DFT results

formula	space group	case	functional	remark	result	experiment
Hf2ZrTiO8	Cm	-1% biaxial strain in the (010) plane	DFT-PBEsol	-	mean atomic volume 13 Å^3/atom	-
orthorhombic BaCeNCl3	Ima2	+1.2% isotropic strain within the (001) plane	DFT-PBE	doubtful	hole conductivity effective mass (directional harmonic mean) 3.161 mₑ	-
orthorhombic CoNi2Pd	Cmmm	-	DFT (LDA)	-	electronic density of states near the Fermi level (within about 0.2 eV) 1.468 states/eV per atom; ⟨v_F⟩ 2.282 10⁵ m/s; spin polarization near the Fermi level -77.81 %; maximum site-projected spin moment 1.806 μB	-
VNb2TaO8	Cmm2	-1.5% biaxial strain in the (001) plane	DFT (r2SCAN)	-	electronic density of states near the Fermi level (within about 0.4 eV) 0.311 states/eV per atom; spin polarization near the Fermi level 75.73 %; maximum site-projected spin moment 2.295 μB; energy relative to the unstrained structure 5.904 meV/atom; mean in-plane normal stress in the tension-positive convention -5.254 GPa	-
cubic PbHfO3	Pm-3m	-	PBE0	-	calculated minimum direct band gap 4.205 eV	PbHfO3 (perovskite, Pbam): band gap = 3.4 eV (optical measurement)
CsCl-type PdIn	-	uniaxial [001] strain of -1.5%, laterally clamped	DFT-PBEsol	-	calculated band gap 0.0 eV	unstrained PdIn (B2, Pm-3m): band gap = 0 eV (a metal, no gap)
Nb4CS3	P3m1	-	DFT (r2SCAN)	-	mean atomic volume 15 Å^3/atom	-
Ca2CuO2Br2	-	two-dimensional crystal, biaxial strain ε_∥ = +2.4%	DFT-PBEsol	-	average nearest-neighbor distance ⟨d_NN⟩ 2.381 angstrom; thickness between the outermost atoms 5.847 angstrom; shortest center-to-vertex distance in the Br coordination polyhedron 2.923 angstrom; maximum first-shell bond length around bromine 3.097 angstrom	-
FeCo3	Pm-3m	-	DFT (r2SCAN)	without LO-TO splitting	maximum zone-center phonon frequency (no LO-TO splitting) 313 1/cm	-
KInSn	F-43m	-	DFT-PBE	-	volumetric mass density 4.374 g/cm3; average nearest-neighbor distance ⟨d_NN⟩ 3.227 angstrom; a-axis length 7.453 angstrom; average distance from the K site to its 4 nearest neighbors 3.227 angstrom	-
SrGaSb	R3	-	PET-OMAD-S (machine-learned potential)	-	formation energy -0.5 eV/atom	-
moissanite-6H (SiC)	-	-0.8% isotropic strain within the (0001) plane	Vashishta (force field)	-	energy relative to the unstrained structure 2.051 meV/atom; mean in-plane normal stress in the tension-positive convention -3.915 GPa	-
zinc-blende CuO	-	-	PET-MAD-S 1.6 (machine-learned potential)	without LO-TO splitting	maximum zone-center phonon frequency (no LO-TO splitting) 297 1/cm	CuO (monoclinic tenorite, C2/c): highest zone-centre phonon = 633.5 cm⁻¹ (powder, in situ Raman)
Si4GeC3	P-43m	+2% uniaxial strain along [111]	DFT (r2SCAN)	-	mean atomic volume 13 Å^3/atom	-
Cd2SeSO8	Pm	+1% biaxial strain in the (001) plane	DFT-PBE	doubtful	hole conductivity effective mass (directional harmonic mean) 2.132 mₑ	-
tetragonal CsRbPb2Cl6	P4/mmm	-	DFT-PBEsol	-	formation energy -1.5 eV/atom	-
rhombohedral CaLa2FeO6	R-3	-	LAK	-	maximum site-projected spin moment 1.898 μB	-
tetragonal Sr2RuSnO6	I4/m	-	DFT-PBE	doubtful: it includes the strain energy of another functional's geometry	formation energy -1.9 eV/atom	-
tetragonal ordered Zn0.5Hg0.5Te	P-4m2	+1% isotropic strain within the (001) plane	PET-MAD-S 1.6 (machine-learned potential)	-	mean atomic volume 32 Å^3/atom	-
rhombohedral InAlPSb	R3m	-1% isotropic strain within the (0001) plane	DFT (r2SCAN)	-	a-axis length 4.234 angstrom; unit cell dimension c 20.94 angstrom; volumetric mass density 4.514 g/cm3; average nearest-neighbor distance ⟨d_NN⟩ 2.481 angstrom; shortest center-to-vertex distance in the P coordination polyhedron 2.357 angstrom; maximum first-shell bond length around phosphorus 2.584 angstrom	-
orthorhombic Co2Pt3PdSi3	Amm2	-	DFT (r2SCAN)	doubtful: it includes the strain energy of another functional's geometry	formation energy -0.5 eV/atom	-
HfZrO4	P21	-	DFT-PBE	-	formation energy -3.5 eV/atom	-
monoclinic Y2Sc4InN7	Cm	under uniaxial strain of -2.25% in the [100] direction	mBJ	-	hole conductivity effective mass (directional harmonic mean) 0.655 mₑ	-
cubic Li3In	Pm-3m	-	DFT-PBE	-	volumetric mass density 2.962 g/cm3; average nearest-neighbor distance ⟨d_NN⟩ 2.996 angstrom; a-axis length 4.236 angstrom; average distance from the Li site to its 12 nearest neighbors 2.996 angstrom	-